First-principles data

At the HSEsol level, silicon (Si) shows a calculated lowest direct bandgap of 3.314 eV. Experimentally, it has a smallest direct gap of 3.29 eV (at 300 K, by electroreflectance, on a single crystal). At the HSE06@PBE level, a sheet of Hf₂ZrSSe₅ (space group Cm) (layer number N = 1) shows a calculated lowest direct bandgap of 1.697 eV.